With MACE-MPA-0 (machine-learned potential), we obtain for Co3 Mo1 Ru2 in P3m1 an elastic stiffness coefficient c44 of 83.19 GPa.

Calculations on ScBN2 in Pmm2 with LDA (remark: doubtful: it includes the strain energy of another functional's geometry) yield a ΔEf of -1.07 eV atom⁻¹.

Calculations on Au5 Li3 in P3m1 with WC (remark: doubtful: it includes the strain energy of another functional's geometry) yield a ΔEf of -0.20 eV atom⁻¹.

Calculations on Zr4S5SeTe2 in P3m1 (at 2 GPa) with PBE+D3(BJ) yield an average volume per atom of 22.6 Å^3/atom.

When PtFe (P4/mmm) is measured, the net moment is 1.7 μB/atom. With TPSS, we obtain for fct PtFe a net spin moment of 1.62 μ_B/atom.

With revPBE, we obtain for a sheet of molybdenum(IV) selenide a VBM depth below vacuum of 5.36 eV.

Calculations on TiNi in P4/nmm with LDA yield a N(EF) of 1.135 states/eV per atom and an average Fermi velocity of 2.084 10⁵ m/s.

Calculations on nickel monogermanide in Pm3̄m with LDA yield a DOS within ~0.2 eV of EF of 0.455 states/eV per atom, an average Fermi velocity of 6.899 10⁵ m/s, an arithmetic mean of the Voigt and Reuss shear moduli of 11.65 GPa, an isotropic Young's modulus in the Voigt–Reuss–Hill (VRH) scheme of 34.17 GPa, an elastic stiffness coefficient c11 of 189.4 GPa and an elastic stiffness coefficient c12 of 156.4 GPa.

Calculations on Al1 Ni2 P1 Ti2 in R3m with PBE yield an average volume per atom of 14.7 Å^3/atom.

With LDA, we obtain for Ba2ZrSnO6 in P4/mmm an average volume per atom of 14.0 Å^3/atom.

With HSE06, we obtain for beta-Ge3N4 in P63/m (+1.2% biaxial strain in the (0001) plane) a calculated minimum direct band gap of 3.228 eV.

Calculations on Nb1 Si8 Ta2 Ti1 in C222 with PBE yield a unit cell dimension a of 4.807 Å, a b-axis length of 8.397 Å, a unit-cell edge length c of 17.35 Å, a crystallographic density Dx of 6.898 g/cc, a mean distance to the closest neighbouring atom of 2.551 Å and a shortest Ti–neighbor distance in the first coordination shell of 2.575 Å.

Calculations on Al1 Au1 S2 in P6₃/mmc with SevenNet-0 (machine-learned potential) yield a ΔEf of -0.71 eV atom⁻¹.

Calculations on ordered Na₀.₂₅Li₀.₇₅H in Pmmm with PBE (remark: doubtful) yield a lowest optical-branch frequency at the BZ center (negative for an imaginary mode) of 158.8 cm^-1.

With PBEsol, we obtain for ordered Sn₀.₂Si₀.₃Ge₀.₅ in I4̄m2 a unit cell dimension a of 4.067 Å, a unit-cell edge length c of 28.90 Å, a crystallographic density Dx of 4.758 g/cc and a mean distance to the closest neighbouring atom of 2.462 Å.

With PBE, we obtain for Al1 Ga1 Sr1 Te4 in I222 a hole eff. mass (directional harmonic avg.) of 0.292 m_e.

In experiments on LiCl (Fm-3m), the band gap is 9.4 eV. With GW (G₀W₀@PBE), we obtain for B1 lithium chloride a calculated minimum direct band gap of 9.170 eV.

With PET-OMat-S (machine-learned potential), we obtain for ordered CdS₀.₅Se₀.₅ in P4̄m2 an average volume per atom of 28.0 Å^3/atom.

Calculations on PbSrRu2O6 in P4mm with SevenNet-0 (machine-learned potential) yield an average volume per atom of 12.8 Å^3/atom.

Calculations on B3 F12 Mn1 Rb1 in Cm with r2SCAN yield a calculated Eg sampled on the k-grid (possibly larger than the full-zone gap, set to 0 when less than 0.1 eV) of 4.68 eV.

Calculations on a sheet of GeCrTe3 (+3.6% biaxial strain in its plane) with LDA yield an electron affinity of 4.93 eV.

With HSE06@PBE, we obtain for inverse spinel MgGa2O4 in Imma a calculated band gap Eg of 4.46 eV.

Calculations on Ag4 C1 Sr1 Te1 in R3m with r2SCAN+D4 (remark: doubtful: it includes the strain energy of another functional's geometry) yield a ΔEf of 0.23 eV atom⁻¹.

With revTPSS, we obtain for K2TaNbS6 in Fm-3m (remark: doubtful: it includes the strain energy of another functional's geometry) a ΔE (vs. Pmm2 phase) of 1.22 meV atom⁻¹.